DFT results

Task: estimate the TM result for C11b Cr2Al ([001] axis strained uniaxially by +1%).
Answer: atomic volume 12.3 Å3/atom

Q: What does r²SCAN give for MgAg4As2 in #166?
A: The atomic volume is 18.4 Å3/atom.

Task: estimate the PET-OMAD-S (machine-learned potential) result for V2GaC in P63/mmc.
Answer: atomic volume 11.6 Å3/atom

Task: estimate the r²SCAN result for Mn2Ag2AsS6 in #5 (remark: doubtful).
Answer: atomic volume 19.0 Å3/atom

Q: What does BLYP give for ScNiLiAl in #216?
A: The atomic volume is 15.2 Å3/atom.

Q: What does PET-OMat-S (machine-learned potential) give for Fe4Co3Pt2 in #44?
A: The atomic volume is 12.5 Å3/atom.

Task: estimate the r2SCAN+rVV10 result for C4H5N3O2 in #1 ([100] axis strained uniaxially by +3%).
Answer: atomic volume 9.1 Å3/atom
Measurements on unstrained C4H5N3O2 (P1) find a volume of 9.69 Å³/atom (105 K, diffraction).

Q: What does PET-OMat-S (machine-learned potential) give for Na2SeS in #186 (+0.8% (10-10) biaxial strain)?
A: The atomic volume is 24.6 Å3/atom.